Simulation summary

PET-OMat-S (machine-learned potential) gives Ga₆Co₅Fe (Immm, #71) a volume of 12.0 Å³/atom.

MEAM (force field) gives Ni₂Fe₅Mn (P4/mmm, #123) a volume of 11.7 Å³/atom.

GGA-PBEsol predicts that Bi₄Cu₂Mg₂Ba₃ (P3̄m1, #164) ((0001) biaxial strain, ε = +1%) has a volume of 31.5 Å³/atom.

HSE06+D3 predicts that C6H4F4Br2Bi2 (P-1) has a volume of 18.8 Å³/atom.

GGA-PBEsol predicts that Ca2RhAlO6 (C2/m) (remark: doubtful) has a volume of 10.6 Å³/atom.

r²SCAN gives ZrGe₂ (P4/nmm, #129) a volume of 19.1 Å³/atom. As measured, ZrGe2 (Cmcm) has a volume of 17.78 Å³/atom (diffraction).

r²SCAN predicts that Pt₄SiGe₃ (Pm, #6) ((100) biaxial strain, ε = +1%) has a volume of 16.3 Å³/atom.

r²SCAN gives Pt₃Ti₂ (Immm, #71) a volume of 15.4 Å³/atom.

GGA-PBEsol gives In₄Sc₄Te₇Se (R3m, #160) a volume of 28.6 Å³/atom.

r²SCAN predicts that GeSi₁₃ (Cm, #8) (uniaxially strained by +1.6% along [010]) has a volume of 20.5 Å³/atom.

PET-OMAD-S (machine-learned potential) predicts that WNb₃Ta₄ (P4/mmm, #123) has a volume of 17.3 Å³/atom.

PET-MAD-S 1.6 (machine-learned potential) gives Ir3RhAl4 (P2/m) a volume of 13.8 Å³/atom.

MACE-MPA-0+D3(BJ) (machine-learned potential) predicts that UO₂Br (Cmcm, #63) (uniaxially strained by +0.8% along [100]) has a volume of 20.7 Å³/atom. Experiment gives unstrained UO2Br (Cmcm) a volume of 20.63 Å³/atom (diffraction).

GGA-PBEsol predicts that AuCs₅O₂Te (P4/mmm, #123) has a volume of 37.7 Å³/atom.

r²SCAN predicts that Ba2BiBr (R-3m) (-2% biaxial strain in the (0001) plane) has a volume of 42.9 Å³/atom.

PET-OMat-S+D3(BJ) (machine-learned potential) gives monoclinic benzene (C₆H₆) a volume of 9.3 Å³/atom. As measured, it has a volume of 8.58 Å³/atom (296 K, diffraction).

rVV10 gives Pt₃TaSe₈ (C2/m, #12) (uniaxially strained by +1.6% along [001]) a volume of 22.8 Å³/atom.

SevenNet-l3i5+D3(BJ) (machine-learned potential) gives AgSe₂O₅ (C2/c, #15) ((001) biaxial strain, ε = -4.5%) a volume of 15.0 Å³/atom.

r2SCAN+SOC predicts that Cd₂Pb₄Se₅Te (P3̄m1, #164) has a volume of 28.0 Å³/atom.

HISS gives Sn₂HgMgSb₄ (I4̄, #82) a volume of 34.0 Å³/atom.

GGA-PBEsol predicts that AlIn₆N₃As₄ (R3m, #160) has a volume of 17.4 Å³/atom.

GGA-PBEsol gives Fe₂NpSi₂ (I4/mmm, #139) (remark: doubtful) a volume of 14.2 Å³/atom.

PET-OMAD-S (machine-learned potential) gives B₂NSb (R3m, #160) a volume of 11.7 Å³/atom.

GGA-PBEsol gives LuSeO₃F (P1̄, #2) ((001) biaxial strain, ε = -1.5%) a volume of 15.0 Å³/atom.

GGA-PBEsol predicts that MgZrPt4Ga2 (Amm2) (+2% biaxial strain in the (001) plane) has a volume of 16.4 Å³/atom.

r2SCAN+rVV10 gives Sn₃Ag₃Y₃SrBa₂ (Imm2, #44) ((100) biaxial strain, ε = +2%) a volume of 29.6 Å³/atom.

r²SCAN gives Sr4PbSe5 (I4/mmm) a volume of 30.7 Å³/atom.

GGA-PBEsol predicts that Zn₃Co₄Mg (P4/mmm, #123) (remark: doubtful: it relaxed to a cell whose proportions differ from the given one's by over 8%) has a volume of 12.0 Å³/atom.

GGA-PBEsol gives Heusler AlCo₂Ta ((110) biaxial strain, ε = +2%) a volume of 13.1 Å³/atom.

MEAM (force field) predicts that Co₂Fe₂Ni₃ (Imm2, #44) has a volume of 11.3 Å³/atom.

GGA-PBEsol gives SnGeSeTe (R3m) (-2% biaxial strain in the (10-10) plane) a volume of 25.7 Å³/atom.

GGA-PBEsol predicts that SiBi₃O₇ (C222₁, #20) has a volume of 13.1 Å³/atom.